Computed values

| formula | symmetry | functional | V/N [Å3/atom] | experiment |
|---|---|---|---|---|
| orthorhombic NbCu₃BaO₅ | P222₁ | HSE06 hybrid DFT | 15 | - |
| MnOs2O6 | P42/mnm | r2SCAN+U | 11 | - |
| CdTe | P6422 | r2SCAN+rVV10 | 31 | CdTe (F-43m): volume = 34.01 Å³/atom (diffraction) |
| LaAlO3 | I4/mcm | r2SCAN meta-GGA | 11 | LaAlO3 (Pm-3m): volume = 11.11 Å³/atom (diffraction) |
| rhombohedral IrScS₃ | R-3m | r2SCAN+rVV10 | 19 | - |
| orthorhombic WO₄B | Cmm2 | r2SCAN+U | 13 | - |
| hexagonal Ga₂CuSi₂N₅ | P-6m2 | r2SCAN meta-GGA | 11 | - |
| cubic Cu₃Ni | Pm-3m | r2SCAN meta-GGA | 11 | - |